First-principles data

compound	symmetry	case	functional	remark	result	experiment
ZrCoAs	#62	-	r²SCAN	the magnetic order is undecided	magnetic moment 0.00 Bohr magnetons per atom	-
Cs$_2$Pt$_3$S$_4$	#69	-	HSE06	-	calculated smallest valence-to-conduction band separation at the same k-point 2.75 eV	-
cubic RbCdF$_3$	#221	-	r²SCAN	-	average volume per atom 17.2 Å³ per atom	-
CsLiWO4	I-4	-	HSE06	-	calculated smallest valence-to-conduction band separation at the same k-point 6.26 eV	-
Ru$_2$ZrSb	#139	(100) surface	r²SCAN	-	vacuum work function 3.91 eV	-
BaRh$_2$Sb$_2$	#139	-	r2SCAN+rVV10	-	crystallographic density D$_x$ 7.95 g cm⁻³; cohesive energy 4.66 eV atom⁻¹; Fermi-level density of states 0.68 per eV per atom	-
isolated Sb atom in bulk Ag subjected to −1.5 GPa at 520 °C	-	-	PBEsol barriers and modes in the five-frequency model	positive pressure is hydrostatic tension	common logarithm of the diffusion constant of the solute in cm²/sec -12.64	-
Ni4SnGe3	Pmn21	-	r²SCAN	-	decomposition energy (negative if stable) 23 meV per atom; Fermi-level density of states 0.29 per eV per atom	-
⅓ Cl + ⅓ F + ⅓ H on diamond (111) at +1.5% strain	-	-	GGA-PBEsol	-	grafting energy E$_{graft}$ 0.827 eV per site	-
B2 LaAg	-	-	r²SCAN	-	average volume per atom 27.8 Å³ per atom	volume 26.58 Å³/atom (diffraction)
Cs$_2$Pt$_4$AuP$_2$	#65	(010) surface	r2SCAN+rVV10	-	surface energy σ 0.49 J m-2	-
HfO2: the (−111) surface of monoclinic HfO2 with 2 Cl, 2 F and 2 H added, structure 645ec4	-	-	r²SCAN	-	energy relative to the starting structure -0.65 eV	-
Nb$_2$Al$_2$Si$_2$H	#1	-	r²SCAN	-	magnetic moment 0.00 Bohr magnetons per atom	-
Pr$_2$Pt$_4$P$_3$	#119	-	r²SCAN	-	crystallographic density D$_x$ 11.50 g cm⁻³; decomposition energy (negative if stable) -18 meV per atom; Fermi-level density of states 0.23 per eV per atom	-
Lu$_2$PtH$_2$	#164	-	r²SCAN	-	crystallographic density D$_x$ 11.90 g cm⁻³; cohesive energy 4.61 eV atom⁻¹; Fermi-level density of states 0.49 per eV per atom	-
LaPdBi	#194	(10$\bar{1}$2) surface	r2SCAN+rVV10	-	surface energy σ 0.92 J m-2	-
isolated Pb atom in bulk Ag subjected to −0.5 GPa at 415 °C	-	-	VASP (PBE)	positive pressure is hydrostatic tension	exchange barrier 0.298 eV; attempt frequency Γ$_0$ 1.41 THz; activation energy for solute diffusion 1.25 eV; common logarithm of the diffusion constant of the solute in cm²/sec -11.10	-
CdSc$_2$Se$_4$	#227	-	HSE06	-	calculated electronic band gap 1.36 eV	-
ScCu$_2$Al	#225	-	r²SCAN	-	heat of formation -0.43 eV atom⁻¹	-
InAs with 47% GaAs, doped with 10^18.45 cm⁻³ Cd, grown at 600 °C with anion share 0.2 and 10^−1 bar of hydrogen, annealed at 400 °C	-	-	HSE (33% exact exchange) with PBEsol spin-orbit shift	-	acceptor level above the valence band maximum 0.0262 eV	-
AlAs incorporating 40% GaAs and 10^18 magnesium atoms per cm³, grown at 520 °C with anion share 0.8 under a hydrogen pressure of 10^−3 bar and subsequently heat-treated at 350 °C	-	-	HSE (33% exact exchange) defect energies in mass action	-	decimal logarithm of the hole number density per cubic centimetre 17.83; μ − μ$_{sat}$ 0.218 eV	-
CdAl$_2$O(BO$_3$)$_2$	#155	-	HSE06	-	calculated electronic band gap 5.48 eV	-
LaFe$_2$Ge$_2$	#139	(001) surface	learned potential, on a structure that it relaxed and DFT didn't	-	carbon adsorption energy predicted by a machine-learning interatomic potential on a structure optimised by the potential rather than by DFT 1.80 eV; oxygen adsorption energy predicted by a machine-learning interatomic potential on a structure optimised by the potential rather than by DFT -0.73 eV; MLIP-predicted adsorption energy difference (C minus O) at the MLIP-optimized geometry without DFT reoptimization 2.54 eV	-
Tl$_3$ErBr$_6$	#5	-	HSE06	4f levels left out	calculated electronic band gap 3.75 eV	-